DFT results

When Ag3WO3F3 (space group #146) is calculated with DFT-HSE06, the formation energy is -1.54 eV/atom. When MgPtCuTl (space group #216) is calculated with RPA@r²SCAN, the formation energy is -0.22 eV/atom. We ran DFT-PBEsol on Ni4Ag (space group Immm) (remark: doubtful: it relaxed to a cell whose proportions differ from the given one's by over 8%) and found that its magnetic moment is 0.45 μB/atom. As measured, HfPt (Pm-3m) has a volume of 16.85 Å³/atom (diffraction). When B33 HfPt (space group Cmcm) is calculated with PET-OMAD-S (machine-learned potential), the volume is 18.3 Å³/atom. When Zr3Ni2Ga (space group #123) is calculated with DFT-HSE06, the lowest optical phonon at the zone centre (negative if imaginary) is 41.97 cm⁻¹. When CuGaSn (space group #129) is calculated with optB86b-vdW, the volume is 19.4 Å³/atom. When Ga3B2P5 (space group #160) is calculated with HISS+SOC, the computed smallest direct gap is 1.851 eV. In the lab, Sc2Si2O7 (C2/m) at ambient pressure shows a volume of 11.47 Å³/atom (diffraction). When pyrochlore Sc2Si2O7 (space group #227) (at 8 GPa) is calculated with rigid-ion Morse (force field), the volume is 9.4 Å³/atom. Experimentally, unstrained MgO (Fm-3m) has a refractive index of 1.736 (visible spectrum). Experimentally, unstrained MgO (NaCl type, Fm-3m) has an electronic permittivity of 2.95 (infrared reflectivity oscillator fit). We ran DFT-r2SCAN on MgO (+1.5% shear strain between [001] and [110]) and found that its lowest optical phonon at the zone centre (negative if imaginary) is 398.1 cm⁻¹, its mean electronic relative permittivity is 2.998 and its long-wavelength refractive index (mean over directions) is 1.732. We ran r²SCAN+rVV10 on TaNbO2Br4I2 (space group #8) (-0.8% uniaxial strain along [001]) and found that its volume is 27.6 Å³/atom. When PtNi5 (space group #65) (on the lattice of CoNi5) is calculated with PBEsol+DMFT, the largest lasting moment of a d shell in the paramagnet is 0.282 μB, the largest instantaneous moment of a d shell is 1.039 μB and the mass enhancement of the quasiparticles is 1.898. We ran DFT-HSE06 on TiRhCuSn (space group F-43m) and found that its computed smallest direct gap is 1.534 eV.